First-principles data

With DFT-PBEsol, we obtain for Ag2Mn (Pnma, #62) a net magnetic moment of 0.00 μB/atom.
Calculations on RuCo4Si5 (Cmmm) with PBEsol+DMFT yield a largest lasting moment of a d shell in the paramagnet of 0.256 μB, a largest instantaneous moment of a d shell of 1.382 μB and a mass enhancement of the quasiparticles of 1.450.
Calculations on CoScC2 (Amm2, #38) with DFT-PBEsol (remark: without LO-TO splitting) yield a highest zone-center phonon frequency of 1362 cm-1.
With DFT-r2SCAN, we obtain for NbHfN (P4/nmm, #129) a density of 11.24 g/cm³, a mean distance to the nearest neighbour of 2.197 Å, a lattice constant a of 3.286 Å, a lattice constant c of 7.810 Å and a mean distance from the Hf site to its 5 nearest neighbours of 2.300 Å.
With TASK, we obtain for ZnAuAgPd2 (Cmcm, #63) a density of states within about 0.2 eV of the Fermi level of 0.252 states/eV per atom.
Calculations on AlWO4 (C2/m, #12) ((100) in-plane biaxial strain of +2%) with PET-MAD-S 1.6+D3(BJ) (machine-learned potential) yield an energy relative to the unstrained cell of 10.47 meV/atom and a mean in-plane stress, positive in tension of 8.260 GPa.
Calculations on Ru5Fe2Si (Pbam, #55) with DFT-r2SCAN (remark: not the ground state) yield a bulk modulus of 265 GPa.
Calculations on GaCd2CuTe4 (I-42m, #121) with PET-MAD-S 1.6 (machine-learned potential) yield a formation energy of -0.45 eV/atom.
With DFT-HSE06, we obtain for Mg2SrP2O8 (P-3, #147) a mean electron effective mass of 0.50 m_e.
Calculations on zinc metasilicate (Amm2, #38) with WC yield a volume of 13.1 Å³/atom. Experiment gives ZnSiO3 (C2/c) a volume of 11.05 Å³/atom (diffraction).
Calculations on KN3 (R-3m) with rMS-RPBEl yield a calculated smallest direct gap of 4.924 eV.
With DFT-r2SCAN, we obtain for AuNiSn4 (I-4m2) a density of 8.953 g/cm³, a mean distance to the nearest neighbour of 2.662 Å, a lattice constant a of 5.533 Å, a lattice constant c of 8.852 Å and a mean distance from the Ni site to its 6 nearest neighbours of 2.738 Å.